Simulation summary

We ran PBE+D3 on a sheet of InP in P4/nmm (4 layers) (remark: doubtful) and found that its density of states at the Fermi energy is 0.234 states/eV per atom.
When the (100) surface of PtNiGeSi in No. 31 (7.1 Å film) is calculated with r2SCAN meta-GGA, the density of states at the Fermi energy is 0.351 states/eV per atom.
When a sheet of CuNi2I6 in C2/m (2 layers) is calculated with WC (remark: not the ground state), the density of states at the Fermi energy is 0.608 states/eV per atom, the spin polarization P close to the Fermi level is 57.36 % and the largest local spin magnetic moment μ_spin is 1.135 Bohr magnetons.
We ran DFT (PBE) on the (010) surface of TaTiSi₂ in No. 26 (14.9 Å film) (remark: doubtful) and found that its density of states at the Fermi energy is 0.519 states/eV per atom.
When the (0001) surface of RuCo₂ in No. 164 (6.1 Å film) is calculated with DFT (PBEsol) (remark: not the ground state; doubtful), the density of states at the Fermi energy is 1.312 states/eV per atom.
We ran DFT (PBEsol) on the (010) surface of Pt₂GeSi in No. 11 (7.3 Å film) (remark: doubtful) and found that its density of states at the Fermi energy is 0.352 states/eV per atom.
When Co in No. 225 is calculated with RPBE, the density of states at the Fermi energy is 1.208 states/eV per atom, the mean magnitude of the group velocity on the Fermi surface is 3.789 10⁵ m/s, the spin polarization P close to the Fermi level is -73.50 % and the largest local spin magnetic moment μ_spin is 1.749 Bohr magnetons. When Co (cubic close-packed (fcc), nanocrystalline, Fm-3m) is measured, the ordered moment is 1.8 μB (film, 21.6 nm, for Co, 300 K, SQUID magnetometry).
We ran MS2 on a (001) film of TaSi2 (about 8 Å thick) (remark: doubtful) and found that its density of states at the Fermi energy is 0.388 states/eV per atom.